How well do first-principles methods describe Mn3Ge (Pm-3m)?

Lattice constant a. Measurements give 3.802 Å (powder, X-ray Rietveld refinement). Calculations give 3.647 Å with PBE and 3.603 Å with PBEsol.